Calculated properties

K2WO4 (C2/m, No. 12) was studied in r²SCAN0, where its lattice constant a equals 12.343 Å, its lattice constant b equals 6.082 Å, its lattice constant c equals 7.511 Å and its cell angle β equals 115.90 degrees. In experiments on it, a = 12.39, b = 6.105, c = 7.56 Å (crystal structure determination, on the paper's own axes).

Within G₀W₀@r²SCAN, BiTaO4 (Pnna, No. 52) (single point on the r2SCAN geometry) is found to have a calculated least direct gap of 4.70 eV. In the lab, BiTaO4 (P-1) shows a band gap of 3.06 eV (powder, UV-vis diffuse reflectance).

Gd4GaSbS9 (Aea2, No. 41) was studied in BLYP, where its spin moment of Gd equals 6.88 μB.

Within PET-OMATPES (a learned potential that was trained on r²SCAN), at its own relaxed structure and not DFT's, MnSO4 (Cmcm) is found to have a formation energy of -1.74 eV/atom. In the lab, MnSO4 (Cmcm) shows a formation enthalpy of -254.6 kcal/mol (298 K, evaluated from literature data).

Within revPBE, AlB2-type ThSi2 is found to have a formation energy of -0.60 eV/atom. Experiment gives it a formation enthalpy of -174.1 kJ/mol (hexagonal, 298 K).

Within vdW-DF2, Ni2NbSn (Fm-3m) is found to have a longitudinal speed of sound of 4.50 km/s, a transverse speed of sound of 1.74 km/s and a Debye temperature of 221 K. Experiment gives it a Debye temperature of 206 K (calorimetric, low-temperature specific heat).

Within rev-vdW-DF2, rock-salt NaI is found to have a formation energy of -1.30 eV/atom. In the lab, NaI (Fm-3m) shows a formation enthalpy of -288 kJ/mol (298 K).

K2ZnSn2Se6 (P4/ncc, No. 130) was studied in AM05, where its volume equals 31.1 Å³/atom. As measured, it has a volume of 29.55 Å³/atom (293 K, diffraction).